PBEsol run on Ti6Ga2C (space group Fm-3m), (111) surface, 18.7 Å film finished: net magnetic moment = 0.2 μB/atom
MACE-MPA-0 (machine-learned potential) run on orthorhombic PtSi (space group Pnma) finished: formation energy = -0.7 eV/atom; vs expt.: formation enthalpy -120 kJ/mol, or -0.62 eV/atom (298.15 K)